compound  space group  case  measured  functional  result
In$_{4}$GaAl$_{2}$As$_{7}$  #8  -  -  r2SCAN meta-GGA  cell length a 13.86 angstrom; b-axis length 4.182 angstrom; length of lattice vector c 12.57 angstrom
Co$_{3}$GaAl$_{3}$  #166  -  -  GGA-PBEsol  cell length a 7.945 angstrom; length of lattice vector c 4.881 angstrom
Sr$_{2}$SbSnP  #2  -  -  HSE06 hybrid DFT  cell length a 4.438 angstrom; b-axis length 7.106 angstrom; length of lattice vector c 11.12 angstrom
CuCd$_{2}$GaTe$_{4}$  #121  -  -  r2SCAN meta-GGA  cell length a 6.262 angstrom; length of lattice vector c 12.70 angstrom
CaOF  C2/m  P substituting for O, 1 in 8  -  HSE06 hybrid DFT  cell length a 6.770 angstrom; b-axis length 3.927 angstrom; length of lattice vector c 6.424 angstrom; average distance from the impurity site to its closest neighbour 1.612 angstrom; atomic volume change ΔΩ/Ω$_{0}$ 7.064 %
HfCo$_{8}$  #139  $\mathrm{Ir_{Co}}$ defect (next to 10 Co and 2 Hf), site fraction 1/24  -  GGA-PBEsol  cell length a 7.602 angstrom; length of lattice vector c 3.595 angstrom; mean distance between the dopant and its 12 nearest neighbours 2.583 angstrom; atomic volume change ΔΩ/Ω$_{0}$ 1.538 %
Sc$_{2}$Al$_{3}$Ge$_{2}$  #12  -  -  r2SCAN meta-GGA  cell length a 9.748 angstrom; b-axis length 3.938 angstrom; length of lattice vector c 6.490 angstrom; calculated density 4.258 g/cm^3; mean NN distance 2.617 angstrom; lattice angle β of the conventional cell 98.22 deg
TiRu$_{3}$O$_{8}$  #10  -  -  r2SCAN meta-GGA  cell length a 4.533 angstrom; b-axis length 3.068 angstrom; length of lattice vector c 9.013 angstrom
TaPt$_{3}$  #59  -  a = 4.56, b = 5.538, c = 4.874 Å (diffraction, on the paper's own axes)  r2SCAN meta-GGA  cell length a 4.588 angstrom; b-axis length 5.573 angstrom; length of lattice vector c 4.894 angstrom; calculated density 20.34 g/cm^3; mean NN distance 2.779 angstrom; average distance between Ta and its 12 nearest neighbours 2.804 angstrom
Y$_{3}$ScO$_{6}$  #148  $\mathrm{Au_{Sc}}$ defect (site 1 of 2), site fraction 1/4  -  r2SCAN meta-GGA  cell length a 9.487 angstrom; length of lattice vector c 10.95 angstrom; mean distance between the dopant and its 6 nearest neighbours 2.195 angstrom; atomic volume change ΔΩ/Ω$_{0}$ 0.821 %
MgAg2GeS4  I-4  Pb substituting for Ge, 1 in 5  -  r2SCAN meta-GGA  cell length a 5.771 angstrom; length of lattice vector c 10.95 angstrom; mean distance between the dopant and its 4 nearest neighbours 2.520 angstrom; atomic volume change ΔΩ/Ω$_{0}$ 1.883 %
ScTi$_{2}$Zn$_{6}$  #191  -  -  r2SCAN meta-GGA  cell length a 7.365 angstrom; length of lattice vector c 2.979 angstrom; calculated density 6.324 g/cm^3; mean NN distance 2.557 angstrom; shortest interatomic contact 2.399 angstrom
Y$_{3}$Pd$_{2}$Ga  #123  $\mathrm{Zr_{Y}}$ defect (8-fold site), site fraction 1/12  -  r2SCAN meta-GGA  cell length a 3.502 angstrom; length of lattice vector c 10.62 angstrom; mean distance between the dopant and its 8 nearest neighbours 2.878 angstrom; atomic volume change ΔΩ/Ω$_{0}$ -0.947 %
LiNbO2  R3m  Ti substituting for Nb, 1 in 13  -  r2SCAN meta-GGA  cell length a 2.896 angstrom; length of lattice vector c 15.84 angstrom; mean distance between the dopant and its 6 nearest neighbours 2.098 angstrom; atomic volume change ΔΩ/Ω$_{0}$ -0.375 %
Cd₆SSeTe₄  No. 156  -  -  r2SCAN meta-GGA  cell length a 4.510 angstrom; length of lattice vector c 22.08 angstrom
B5N4As  Imm2  -  -  GGA-PBEsol  cell length a 2.705 angstrom; b-axis length 13.83 angstrom; length of lattice vector c 3.827 angstrom